Simulation summary

barium ferrate (space group Pnma, no. 62) / hybrid DFT (HSE06) / calculated minimum direct energy gap: 3.29 eV
thallium uranate (space group Cmce, no. 64) / hybrid DFT (HSE06) / calculated minimum direct energy gap: 3.31 eV
Sn₃Sb₂Te₃ (space group Pmn2₁, no. 31) / hybrid DFT (HSE06) / calculated minimum direct energy gap: 0.08 eV
Pb₂GeO₆ (space group P321, no. 150) / hybrid DFT (HSE06) / calculated minimum direct energy gap: 0.77 eV
AcP (space group P63/mmc) / DFT (r2SCAN) / calculated minimum direct energy gap: 0.53 eV
BaSrTeO₅ (space group Pnma, no. 62) / hybrid DFT (HSE06) / calculated minimum direct energy gap: 3.60 eV
calcium metagermanate (space group R3̄c, no. 167) / DFT (r2SCAN) / calculated minimum direct energy gap: 2.83 eV
NaNdMnWO₆ (space group Pc, no. 7) / hybrid DFT (HSE06) (remark: 4f levels left out) / calculated minimum direct energy gap: 3.21 eV
Ca₄Al₂Sb₂Se₃ (space group P6₃/mmc, no. 194) / hybrid DFT (HSE06) / calculated minimum direct energy gap: 2.42 eV / calculated E_g^SOC: 1.21 eV
La₂WO₆ (space group Fddd, no. 70) / hybrid DFT (HSE06) / calculated minimum direct energy gap: 3.98 eV
CaLu₂HfSe₆ (space group C2/m, no. 12) / hybrid DFT (HSE06) / calculated minimum direct energy gap: 2.65 eV / calculated E_g^SOC: 1.84 eV
Gd₇ScSi₆O₂₄ (space group R3, no. 146) / hybrid DFT (HSE06) / calculated minimum direct energy gap: 6.54 eV
In₃TaO₇ (space group P1̄, no. 2) / HSEsol / calculated minimum direct energy gap: 4.41 eV / calculated E_g^SOC: 4.27 eV / mass density: 8.05 g/cm^3 / decomposition energy ΔE_d (compound minus competing phases): 87 meV atom⁻¹
KCuIr2S4 (space group P-3m1) / hybrid DFT (HSE06) / calculated minimum direct energy gap: 2.46 eV / calculated E_g^SOC: 2.22 eV / mass density: 6.64 g/cm^3 / decomposition energy ΔE_d (compound minus competing phases): 11 meV atom⁻¹
hexagonal boron nitride / hybrid DFT (HSE06) / calculated minimum direct energy gap: 6.02 eV; vs observed: BN (hexagonal (layered), P63/mmc): smallest direct gap 6.42 eV (film, 300 K, photocurrent excitation spectroscopy)
In₂TeSe₄ (space group I4/m, no. 87) / hybrid DFT (HSE06) / calculated minimum direct energy gap: 2.21 eV / calculated E_g^SOC: 2.04 eV